DFT results

r²SCAN run on PbGeAs2 (space group I-42d) finished: volume per atom = 26.6 Å³/atom
PBEsol run on Hf2GeSi2 (space group P4/mbm) finished: volume per atom = 16.9 Å³/atom
PBEsol run on Sn6TeSe (space group Pmm2), +0.8% biaxial strain in the (010) plane finished: volume per atom = 28.0 Å³/atom
SOGGA11 run on Co3Pb (space group Cmcm) finished: volume per atom = 14.7 Å³/atom
HSE06 run on SrTiV2O8 (space group P-3m1), started as P-3m1 finished: volume per atom = 14.6 Å³/atom
r²SCAN run on Re6CoNi (space group P-6m2) finished: volume per atom = 13.7 Å³/atom
PET-OMat-S (machine-learned potential) run on ZrNb2Ti3Ge2Si (space group Amm2), -1.2% biaxial strain in the (010) plane finished: volume per atom = 16.7 Å³/atom
r²SCAN run on CdSnZn2Te4 (space group I-4) finished: volume per atom = 34.0 Å³/atom
SevenNet-0 (machine-learned potential) run on La2Pt2In (space group P4/mbm) finished: volume per atom = 25.1 Å³/atom
r²SCAN run on Mg4As2N (space group I4/mmm) finished: volume per atom = 16.7 Å³/atom
PET-OMAD-S+D3(BJ) (machine-learned potential) run on C18H16O4S2 (space group P2_1/c) finished: volume per atom = 9.6 Å³/atom; vs measured: volume 10.39 Å³/atom (293 K, diffraction)
PET-MAD-S 1.6 (machine-learned potential) run on Mo3S4 (space group R-3), at 9 GPa finished: volume per atom = 17.3 Å³/atom; vs measured: Mo3S4 (R-3) at ambient pressure: volume 18.99 Å³/atom (diffraction)
r²SCAN run on Al7PAs6 (space group R3m) finished: volume per atom = 22.5 Å³/atom
r²SCAN run on MgHg3STe3 (space group Pmm2) finished: volume per atom = 32.1 Å³/atom
PBEsol run on Mn2Ga3 (space group P-3m1) finished: volume per atom = 14.3 Å³/atom
r²SCAN+D3(BJ) run on Hf2VSe4Te2 (space group C2/m), at 6 GPa finished: volume per atom = 22.4 Å³/atom
rev-vdW-DF2 run on MnFeSe2 (space group P-4m2) finished: volume per atom = 18.1 Å³/atom
PBEsol run on Sc2Ni9Ga (space group P4/mmm), -1.2% biaxial strain in the (001) plane finished: volume per atom = 11.7 Å³/atom
rVV10 run on C9H4Cl3IO (space group P-1), at 3 GPa finished: volume per atom = 12.8 Å³/atom; vs measured: C9H4Cl3IO (P-1) at ambient pressure: volume 15.76 Å³/atom (296 K, diffraction)
BEEF-vdW run on CrSi (space group P213), +3% biaxial strain in the (111) plane finished: volume per atom = 12.5 Å³/atom; vs measured: unstrained CrSi (P213): volume 12.33 Å³/atom (diffraction)
r²SCAN run on MnPtTe (space group R3m), -1% uniaxial strain along [1-100] finished: volume per atom = 20.9 Å³/atom
PBEsol run on Sn2Ge3Se3Te2 (space group R-3m) finished: volume per atom = 25.1 Å³/atom
SOGGA11 run on Mg3Sn3Se2Te4 (space group C2/m), +1% uniaxial strain along [001] finished: volume per atom = 26.9 Å³/atom
r²SCAN run on MgGeSi2N4 (space group I-4) finished: volume per atom = 11.4 Å³/atom
PET-OMAD-S (machine-learned potential) run on Ta2Nb9 (space group C2/m), +1.5% uniaxial strain along [001] finished: volume per atom = 17.6 Å³/atom
PET-OMAD-S (machine-learned potential) run on SnPdTe3Se (space group P3m1) finished: volume per atom = 25.3 Å³/atom
PET-MAD-S 1.6 (machine-learned potential) run on β-Mn-type Mo3Al2C, -0.8% uniaxial strain along [111] finished: volume per atom = 13.3 Å³/atom
LDA run on palladium monosilicide (space group P6_3/mmc), at 3 GPa finished: volume per atom = 14.8 Å³/atom; vs measured: PdSi (Pnma) at ambient pressure: volume 14.51 Å³/atom (diffraction)
PBEsol+D3(BJ) run on MgCu2F12 (space group P-4m2), at 1 GPa finished: volume per atom = 12.2 Å³/atom
r²SCAN+D3(BJ) run on SbO2IF8 (space group P2_1/c), at 8 GPa finished: volume per atom = 11.1 Å³/atom; vs measured: SbO2IF8 (P21/c) at ambient pressure: volume 14.60 Å³/atom (diffraction)
PBEsol run on Ag2SiTe3 (space group Imm2), -1.5% uniaxial strain along [100] finished: volume per atom = 29.4 Å³/atom
r²SCAN run on AcFeO6I (space group P312) finished: volume per atom = 14.4 Å³/atom